Ga₃Al₂Sb₃As₂ in R3m by MACE-MPA-0 (machine-learned potential) => cell volume per atom 27 Å³ per atom
open-framework Si (Si24) by DFT-PBEsol => cell volume per atom 22 Å³ per atom [experiment: Si (Fd-3m): volume = 20.02 Å³/atom (300 K, diffraction)]